Crystal	Space group	Method	Result	measured
cubic GaMo4S8	-	AM05	magnetic moment per atom 0.08 μB per atom	-
zinc-blende BP	F-43m	optB86b-vdW	cell volume per atom 11.7 Å^3/atom	volume = 11.68 Å³/atom (diffraction)
Nd4InSbS9	P4_32_12, No. 96	BLYP	a-axis length 10.530 Å; c-axis length 28.630 Å	a = 10.072, c = 27.829 Å (293 K, diffraction)
BaCuSeF	P4/nmm, No. 129	r2SCAN0	a-axis length 4.228 Å; c-axis length 9.149 Å	a = 4.239, c = 9.122 Å
L12 Cu3Au	Pm-3m	BEEF-vdW	cell volume per atom 14.0 Å^3/atom	volume = 13.08 Å³/atom (diffraction)
chromous chloride (CrCl2)	Pnnm, No. 58	BEEF-vdW	calculated smallest direct gap 1.35 eV	-
rocksalt calcium selenide	-	PBEsol	ωTO(Γ) 182 cm^-1	zone-centre TO phonon = 168 cm⁻¹
Nb2AlC MAX phase	P6_3/mmc, No. 194	PBE	elastic tensor component C33 292 GPa; elastic tensor component C44 139 GPa; elastic tensor component C66 111 GPa	-
full-Heusler Ru2VSi	-	vdW-DF2	spin moment at the V site 0.87 Bohr magnetons	-
Ca10Ge16B6O51	Pba2	LAK	cell volume per atom 11.6 Å^3/atom	-
chalcopyrite zinc tin arsenide	-	SCAN	rigidity modulus μ of the isotropic aggregate 35.6 GPa; polycrystalline elastic modulus E 89.6 GPa; isotropic transverse contraction ratio 0.260; elastic tensor component C11 93.3 GPa; elastic tensor component C12 46.8 GPa; elastic tensor component C13 46.2 GPa	Young's modulus = 98 GPa
KInSe2	C2/c	vdW-DF-cx	calculated smallest direct gap 1.54 eV	KInSe2 (C2/c): optical gap = 2.71 eV (at an unstated temperature, from a Tauc plot of absorption, on a film)
mercury(I) sulfate (Hg2SO4)	P2/c, No. 13	optB86b-vdW	heat of formation -0.99 eV atom⁻¹	formation enthalpy = -743.1 kJ/mol (monoclinic, 298 K)
brownmillerite-type Sr2Co2O5	Ima2, No. 46	MS2	spin moment at the Co site 2.58 Bohr magnetons; spin moment at the O site 0.25 Bohr magnetons	ordered moment = 3.12 μB (for Co, give or take 0.13, the larger of two, on the octahedral site, at 10 K, by neutron diffraction, on a powder)
rock-salt KBr	Fm-3m	HSEsol	highest zone-center phonon frequency with LO-TO splitting 162 cm^-1; LO phonon frequency at Γ 162 cm^-1	zone-centre LO phonon = 165 cm⁻¹ (infrared reflectivity oscillator fit)
PdGa	P213	LAK	heat of formation -0.55 eV atom⁻¹	formation enthalpy = -143 kJ/mol (give or take 0.024, by high-temperature direct synthesis calorimetry)
beta-dimolybdenum nitride	-	r2SCAN+D3	heat of formation -0.36 eV atom⁻¹	formation enthalpy = -81.9 kJ/mol (at 298 K, by combustion calorimetry)
Pb2(VO)3(SeO3)5	Pnma	PBE0	calculated smallest direct gap 4.75 eV	-
antimony selenoiodide (SbSeI)	Pnma, No. 62	vdW-DF-cx	heat of formation -0.32 eV atom⁻¹	formation enthalpy = -77.31 kJ/mol (powder, 298 K, electromotive force)
cesium tetrachloromercurate (Cs2HgCl4)	Pnma, No. 62	rVV10	cell volume per atom 34.7 Å^3/atom	volume = 35.14 Å³/atom (diffraction)
aluminum nitride (AlN)	-	LAK	elastic tensor component C33 398 GPa; elastic tensor component C44 128 GPa; elastic tensor component C66 142 GPa	C33 = 395 GPa (wurtzite), C44 = 118 GPa (hexagonal, single crystal, 298 K), C66 = 135 GPa (wurtzite, 300 K)
RhPb	P6/mmm, No. 191	r2SCAN+D3	cell volume per atom 20.6 Å^3/atom	volume = 20.61 Å³/atom (diffraction)
lacunar spinel GaNb4S8	-	r2SCAN+rVV10	cell volume per atom 19.2 Å^3/atom	volume = 19.14 Å³/atom (293 K, diffraction)
holmium cobaltite (HoCoO3)	Pnma, No. 62	revPBE+D3	cell volume per atom 10.2 Å^3/atom	volume = 10.27 Å³/atom (diffraction)